Calculated properties

SevenNet-0 (machine-learned potential) predicts that TiMo (space group #65) has a bulk modulus K of 176 GPa. PET-MAD-S 1.6 (machine-learned potential) predicts that LiMgAlF6 (space group #149) has a bulk modulus K of 92 GPa. PBEsol gives zirconia (space group #62) a bulk modulus K of 118 GPa. Measurements on ZrO2 (phase not stated) find a bulk modulus of 212 GPa. PBE predicts that wurtzite aluminum arsenide (space group #186) has a bulk modulus K of 67 GPa. Measurements on AlAs (F-43m) find a bulk modulus of 77.2 GPa. PBE predicts that ordered Hf0.5Zr0.5C (space group #123) has a bulk modulus K of 232 GPa. PET-OMAD-S (machine-learned potential) predicts that ditungsten carbide (space group #58) has a bulk modulus K of 328 GPa. MACE-MPA-0 (machine-learned potential) gives CaIn2C2 (space group #10) a bulk modulus K of 66 GPa. LDA predicts that simple cubic germanium (space group #221) has a bulk modulus K of 81 GPa. In the lab, Ge (diamond cubic, Fd-3m) shows a bulk modulus of 75.8 GPa.